| Compound | Symmetry | Method | ΔHf [eV atom⁻¹] | lab value |
|---|---|---|---|---|
| InSbSe | Pnma | r2SCAN+rVV10 | -0.46 | - |
| V4O7 | P-1 | r²SCAN | -2.69 | formation enthalpy = -2692 kJ/mol (powder, 298.15 K, combustion calorimetry) |
| Cu₂BeGeS₄ | I-42m | r2SCANh | -0.63 | - |
| Ca₃Sn₂O₇ | Cmc2₁ | r2SCAN+rVV10 | -2.68 | - |
| Ba2AuIn5 | Amm2 | r²SCAN | -0.55 | - |
| Rb₃AuPb₄ | Pmmn | r²SCAN | -0.37 | - |
| CsNb(PO₄)₂ | C2/m | r²SCAN | -2.62 | - |
| Hf₂IrPd₃ | P4mm | r²SCAN | -0.73 | - |
| NiTi₂O₅ | C2/c | r2SCAN+U | -2.77 | - |
| ordered ZnSe₀.₈S₀.₂ | I-4 | r²SCAN | -0.87 | - |
| ErNi₄P₂ | P4₂/mnm | r²SCAN | -0.88 | - |
| Pt3TlAs | P4mm | r²SCAN | -0.29 | - |
| ordered Hg₀.₂₅Cd₀.₇₅O | Pmn2₁ | r²SCAN | -0.94 | - |
| Mg₂CrGa₃ | Cmcm | r²SCAN | -0.19 | - |
| Pd₁₃Ge₂ | P-1 | r2SCAN+rVV10 | -0.22 | - |
| calcium selenogallate | Fddd | r2SCANh | -1.22 | - |
| ZnMnCl4 | R-3m | r2SCAN+U+rVV10 | -1.48 | - |
| CaGeTe₂ | P4/mmm | r2SCAN+rVV10 | -0.92 | - |
| CsCr(SO4)2 | C2/m | r2SCAN+U | -1.94 | - |
| Ca2SF2 | P-3m1 | r²SCAN | -3.50 | - |
| YGaS₃ | Ama2 | r2SCAN+rVV10 | -1.56 | - |
| AgHg₂AlTe₄ | I-4 | r2SCAN+rVV10 | -0.28 | - |
| CrIr₃ | P-6m2 | r²SCAN | -0.08 | - |
| Hf₃Te₂ | I4/mmm | optB86b-vdW | -0.61 | - |
| RbV₃O₈ | P2₁/m | r²SCAN | -2.53 | - |
| BiSnO₂Br | I4mm | HSE06+D3 | -1.22 | - |
| Li₄Ba₃Bi₄ | Immm | r²SCAN | -0.95 | - |
| La₅IrSe₄ | I4/mmm | r2SCAN+rVV10 | -1.96 | - |
| CdAlSbTe | R3m | HSEsol | -0.39 | - |
| Sr₂CdAs₂ | Cmc2₁ | HSE06+D3 | -1.12 | - |
| CuCdAlS₃ | Cm | HSE | -0.89 | - |
| MnCoGa | P3m1 | r²SCAN | -0.19 | - |